When MgGa2SnO6 (P-3m1) is calculated with MACE-MPA-0+D3(BJ) (machine-learned potential), the formation enthalpy is -2.10 eV per atom.

We ran DFT (LDA) on Ba4SSb2 (No. 139) and found that its formation enthalpy is -1.28 eV per atom.

When MoRuTa6W4 (No. 44) is calculated with hybrid DFT (HSE06), the formation enthalpy is -0.23 eV per atom.

We ran DFT (r2SCAN) on AlO3Sc (No. 167) and found that its formation enthalpy is -3.53 eV per atom.

We ran rev-vdW-DF2 on VPdTe4 (Cm) and found that its formation enthalpy is -0.28 eV per atom.

When CrFe3Te4 (No. 215) is calculated with MACE-MPA-0 (machine-learned potential), the formation enthalpy is 0.13 eV per atom.

We ran r2SCAN+D4 on Al4B3GaP8 (No. 8) (remark: doubtful: it includes the strain energy of another functional's geometry) and found that its formation enthalpy is -0.37 eV per atom.

We ran hybrid DFT (HSE06) on Al6Nb (No. 12) and found that its formation enthalpy is -0.13 eV per atom.

When Ni2AgPt4 (Imm2) is calculated with DFT (PBEsol), the formation enthalpy is 0.03 eV per atom.

When ordered TiSe1.2Te0.8 (No. 164) is calculated with hybrid DFT (HSE06) (remark: doubtful: it includes the strain energy of another functional's geometry), the formation enthalpy is -1.10 eV per atom.

We ran PET-OMat-S (machine-learned potential) on Mn5Ni (No. 123) and found that its formation enthalpy is -0.01 eV per atom.

We ran r2SCAN-L on GeS2 (Pa-3) (remark: doubtful: it includes the strain energy of another functional's geometry) and found that its formation enthalpy is 0.05 eV per atom. Measurements on GeS2 (phase not stated) find a formation enthalpy of -125.4 kJ/mol (298 K).

When Pb3Ge2Sn (I-4m2) is calculated with OFR2, the formation enthalpy is 0.20 eV per atom.

We ran DFT (PBEsol) on AlGa5N4P2 (No. 146) and found that its formation enthalpy is -0.44 eV per atom.

We ran SCAN+rVV10 on InLu2Si2 (No. 71) (remark: doubtful: it includes the strain energy of another functional's geometry) and found that its formation enthalpy is -0.63 eV per atom.

When Fe17Y2 (No. 166) is calculated with DFT (r2SCAN) (remark: doubtful: it includes the strain energy of another functional's geometry), the formation enthalpy is 0.07 eV per atom.

We ran DFT (PBEsol) on AlFeGe (No. 62) and found that its formation enthalpy is -0.21 eV per atom.

When AuSn4 (No. 88) is calculated with MACE-MPA-0 (machine-learned potential), the formation enthalpy is -0.06 eV per atom. As measured, AuSn4 (Aea2) has a formation enthalpy of -39.5 kJ/mol, or -0.08188 eV/atom (solution calorimetry).

We ran PET-OMat-S (machine-learned potential) on Fe4Co4SiGe3 (Cc) and found that its formation enthalpy is -0.19 eV per atom.

When CCdMoNb (No. 164) is calculated with r2SCAN+SOC (remark: doubtful: it includes the strain energy of another functional's geometry), the formation enthalpy is -0.20 eV per atom.

When NbSe4Y (No. 88) is calculated with MACE-MPA-0+D3(BJ) (machine-learned potential), the formation enthalpy is -0.99 eV per atom.

When CrGeMnV (No. 216) is calculated with RPA@PBEsol (remark: doubtful: it includes the strain energy of another functional's geometry), the formation enthalpy is -0.22 eV per atom.

When CoGaNi2 (No. 123) is calculated with DFT (r2SCAN), the formation enthalpy is -0.19 eV per atom.

When BaNbP2 (No. 166) is calculated with DFT (r2SCAN), the formation enthalpy is -0.94 eV per atom.

We ran DFT (r2SCAN) on Nb5Si4W (No. 123) and found that its formation enthalpy is -0.23 eV per atom.

When hexagonal NW (No. 187) is calculated with RPA@r2SCAN, the formation enthalpy is -0.08 eV per atom. Experimentally, NW (P-6m2) has a formation enthalpy of -24.5 kJ/mol (δ, WC-type, 298 K).

When Cl6PbRa (No. 148) is calculated with DFT (PBEsol), the formation enthalpy is -1.38 eV per atom.

We ran revTPSS on Au4CaSn (No. 216) and found that its formation enthalpy is -0.41 eV per atom.

When C2In4SeSn (No. 187) is calculated with TPSS (remark: doubtful: it includes the strain energy of another functional's geometry), the formation enthalpy is 0.49 eV per atom.

When CdK2SiTe4 (No. 42) is calculated with hybrid DFT (HSE06), the formation enthalpy is -0.69 eV per atom.

We ran hybrid DFT (HSE06) on Sr5O4Se (C2/m) and found that its formation enthalpy is -2.57 eV per atom.

When As2Cs3In3 (No. 166) is calculated with MACE-MPA-0 (machine-learned potential), the formation enthalpy is -0.17 eV per atom.